Simulation summary

PBE gives a sheet of Pb2SSe (isotropic in-plane strain of +2%) (remark: doubtful) a hole mass (harmonic mean over directions) of 0.328 m_e. PBE predicts that SnGe3 (P-4m2, no. 115) (-1% (110) biaxial strain) has a volume of 27 Å³/atom. PBEsol predicts that Hf2PbSrO6 (P4/mmm, no. 123) (remark: doubtful: it includes the strain energy of another functional's geometry) has a formation energy of -2.9 eV/atom. PBE gives Co2SiO4 (dicobalt silicate) (Fd-3m, no. 227) (+2% [001] uniaxial strain) a net magnetic moment of 0.9 μB/atom. HSEsol gives Ga3PAsSb (Cm, no. 8) a computed smallest direct gap of 0.862 eV. r²SCAN+rVV10 gives SnMg3O (Pm-3m, no. 221) a formation energy of -1.2 eV/atom. LDA+U predicts that FeOCl (iron(III) oxychloride) (P2/c, no. 13) (-1.5% [100] uniaxial strain) (remark: doubtful: it includes the strain energy of another functional's geometry) has an energy relative to the unstrained cell of -7.344 meV/atom. MACE-MPA-0 (machine-learned potential) gives CuSmYO4 (I4mm, no. 107) (remark: without LO-TO splitting) a highest zone-center phonon frequency of 521 cm-1. PET-OMat-S (machine-learned potential) gives HfSiO4 (hafnium(IV) silicate) (Cmmm, no. 65) (-0.75% [001] uniaxial strain) a volume of 10 Å³/atom. Experiment gives unstrained HfSiO4 (I41/amd) a volume of 10.73 Å³/atom (diffraction). MACE-MPA-0 (machine-learned potential) gives Sn2CuPd (P3m1, no. 156) (remark: without LO-TO splitting) a highest zone-center phonon frequency of 198 cm-1. MACE-MPA-0 (machine-learned potential) gives wurtzite cadmium monoxide (P63mc, no. 186) a shear modulus (Hill average) of 18.30 GPa, a Young's modulus (Hill average) of 51.45 GPa, an elastic constant C11 of 126.6 GPa, an elastic constant C12 of 90.03 GPa, an elastic constant C13 of 77.25 GPa and an elastic constant C33 of 96.95 GPa. PBE predicts that Pb2HfSnO6 (P4/mmm) has a hole mass (harmonic mean over directions) of 1.733 m_e. r²SCAN gives B27 titanium monosilicide (+2.25% (001) biaxial strain) a density of states within about 0.2 eV of the Fermi level of 0.285 states/eV per atom, an energy relative to the unstrained cell of 13.97 meV/atom and a mean in-plane stress, positive in tension of 6.776 GPa. B3LYP gives cubic barium metatitanate (+2.4% biaxial (001) strain at constant perpendicular cell length) a computed band gap of 3.1 eV. Experiment gives unstrained BaTiO3 (Pm-3m) a band gap of 3.41 eV (thermal gap from high-temperature equilibrium conductivity (above 600 C), conductivity minimum vs PO2). LDA gives Y2GeSiO7 (Cm, no. 8) (remark: doubtful: it includes the strain energy of another functional's geometry) a formation energy of -3.3 eV/atom. PBEsol gives Na2NbNO6 (R32) (at 2.5 GPa) a change in volume of -8.795 %. r²SCAN predicts that Cd2FeClBr5 (P3m1) has a net magnetic moment of 0.4 μB/atom. PBEsol predicts that Mo3W (P4/mmm, no. 123) (remark: doubtful) has a mean Fermi velocity of 6.025 10⁵ m/s. HSE06 predicts that Cu2MgHfO4 (P-3m1) (on the lattice of Cu2CdHfO4) has a computed band gap of 0.4 eV. WC predicts that CsCl-type nickel monosilicide has a density of states within about 0.2 eV of the Fermi level of 0.282 states/eV per atom and a mean Fermi velocity of 7.050 10⁵ m/s. PET-OMat-S+D3(BJ) (machine-learned potential) gives Zn3Cd3STe5 (P3m1, no. 156) a lowest optical phonon at the zone centre (negative if imaginary) of 20.09 cm⁻¹. HSEsol predicts that In2PAs (R3m, no. 160) has a computed band gap of 0.7 eV. PBEsol predicts that VCaSrO4 (I4mm, no. 107) (applied [110]–[001] shear of +4.5%) has a density of states within about 0.2 eV of the Fermi level of 0.301 states/eV per atom, a spin polarisation near the Fermi level of 81.54 % and a largest spin moment on one atom of 0.713 μB. r²SCAN predicts that HfZr3O8 (P4/mmm, no. 123) (pressurized to 1.5 GPa) has a change in volume of -0.572 %. GFN1-xTB (tight binding) gives zinc-blende boron nitride (+1.5% [111] uniaxial strain) a lowest optical phonon at the zone centre (negative if imaginary) of 967.5 cm⁻¹. PBEsol gives ScTiN2 (P4/mmm) (at 5 GPa) a density of states within about 0.2 eV of the Fermi level of 0.280 states/eV per atom and a mean Fermi velocity of 6.757 10⁵ m/s. PET-OMat-S+D3(BJ) (machine-learned potential) gives trigonal tellurium an elastic constant C44 of 36.49 GPa, a Poisson's ratio (Hill average) of 0.336, a longitudinal speed of sound in a polycrystal of 2.791 km/s, a transverse speed of sound in a polycrystal of 1.388 km/s and an elastic Debye temperature of 145.0 K. Experimentally, it has a C44 of 31 GPa, a Poisson's ratio of 0.33 (hexagonal), a longitudinal speed of sound of 2610 m/s, a transverse speed of sound of 1.41 km/s (polycrystal, 98% dense, ultrasonic pulse-echo) and a Debye temperature of 152 K (calorimetric, limit T to 0 K). PBE predicts that AlBiO3 (R3, no. 146) has a mean electron effective mass of 1.40 m_e. PBEsol gives ZnCu2O4 (I41/amd, no. 141) (-0.5% (100) biaxial strain) an energy relative to the unstrained cell of 0.444 meV/atom and a mean in-plane stress, positive in tension of -0.951 GPa. HSE06@PBE predicts that Ge2Si3C5 (P3m1, no. 156) (+1.5% (0001) biaxial strain) has a computed band gap of 2.8 eV. SCAN gives In4Cu7Au (P-3m1, no. 164) a density of states within about 0.4 eV of the Fermi level of 0.217 states/eV per atom. r²SCAN predicts that CSi2 (P3m1, no. 156) has a bulk modulus of 148 GPa.